Formula & Space group & System & experiment & Method & Remark & Result \\
\hline
YMnNiSi2 & P4/nmm & - & - & DFT-r2SCAN & - & spin-spiral stabilization energy relative to the most stable collinear configuration 0.0 meV per magnetic atom; spin-spiral rotation angle per unit length 0 ° per nm; angular deviation δθ from collinearity for the nearest twisted spin pair in the magnetic spiral 0.00 ° \\
triclinic FePO4 & P-1 & (001) surface & - & DFT-r2SCAN & - & E_vac − E_VBM 7.80 eV \\
cubic PdTl6Te2 & Fm-3m & - & - & r²SCAN+rVV10 & - & bulk modulus K 37 GPa \\
La3Ni2O7 & Cmcm & - & volume 12.56 Å³/atom (diffraction) & DFT-HSE06 & - & V/N 12.6 Å³ per atom \\
orthorhombic Ba2WS5 & Pnma & - & - & r²SCAN+rVV10 & - & theoretical smallest direct band-gap energy Eg,dir 0.78 eV \\
tetragonal Co2O(PO4) & P4122 & - & - & r²SCAN+U & - & largest atom-resolved magnetic moment 2.94 Bohr magnetons; magnetisation μ0M 0.00 T; energy change from FM to the most stable non-FM ordering -81 meV per magnetic atom \\
monoclinic Mn2Si5N8 & P21 & - & - & DFT-r2SCAN & - & net spin moment 0.00 μB/atom \\
rhombohedral Ti6MnGe & R-3m & - & - & DFT-r2SCAN & - & net spin moment 0.00 μB/atom \\
orthorhombic SrGaS3 & Pbca & - & - & DFT-r2SCAN & - & net spin moment 0.00 μB/atom \\
FeHfNS2 & P-3m1 & - & - & r²SCAN+rVV10 & the magnetic order is undecided & largest atom-resolved magnetic moment 3.67 Bohr magnetons; magnetisation μ0M 0.00 T; magnitude of the spin polarization at the Fermi level 0.00 % \\
αII-VO(PO4) & - & - & VO(PO4) (Pnma): volume 11.87 Å³/atom (diffraction) & r²SCAN+rVV10 & - & V/N 11.3 Å³ per atom \\
NbSn & P213 & (100) surface & - & DFT-r2SCAN & - & workfunction 4.12 eV \\
MgAlH5 & P21/c & - & - & r²SCANh & - & theoretical E_gap 3.96 eV \\
rhombohedral Zn2TeSe & R3m & - & - & r²SCAN+rVV10 & - & modulus of rigidity 27 GPa; Young's modulus 70 GPa \\
tetragonal TaPt2B & P4/nmm & - & - & DFT-r2SCAN & - & crystallographic density Dx 17.56 g/cm³; E_hull (compound itself excluded from the hull) 320 meV/atom; atomization energy per atom 6.78 eV atom⁻¹; DOS(EF) 0.40 per eV per atom \\
hexagonal TiNiSn & P63mc & - & TiNiSn (half-Heusler, F-43m): shear modulus 67.5 GPa (isotropic polycrystal, printed as c44, RUS), Young's modulus 171.6 GPa (polycrystal, hot-pressed, RUS) & DFT-r2SCAN & - & modulus of rigidity 70 GPa; Young's modulus 178 GPa \\
rhombohedral PdF4 & R-3 & - & - & DFT-r2SCAN & - & crystallographic density Dx 4.68 g/cm³; atomization energy per atom 2.81 eV atom⁻¹ \\
tetragonal LiYCu2O4 & I4/mmm & - & - & r²SCAN+U & - & enthalpy of formation -1.91 eV atom⁻¹ \\
tetragonal ZnZrN2 & I41/amd & - & - & DFT-r2SCAN & - & net spin moment 0.00 μB/atom \\
VS & P63/mmc & (11-20) surface & - & DFT-r2SCAN & - & surface energy σ 1.31 J/m^2 \\
tetragonal Fe3CoAl4 & I4/mmm & - & - & DFT-r2SCAN & the magnetic order is undecided & largest atom-resolved magnetic moment 2.22 Bohr magnetons; magnetisation μ0M 0.39 T; magnitude of the spin polarization at the Fermi level 70 % \\
rhombohedral BiCrO3 & R3c & - & - & DFT-HSE06 & - & theoretical smallest direct band-gap energy Eg,dir 3.74 eV \\
orthorhombic CuAlW2N4 & Pnnm & (010) surface & - & DFT-r2SCAN & - & surface energy σ 1.86 J/m^2 \\
hexagonal Zr6Pb3C2O & P63/mcm & (10-10) surface & - & DFT-r2SCAN & - & surface energy σ 1.38 J/m^2 \\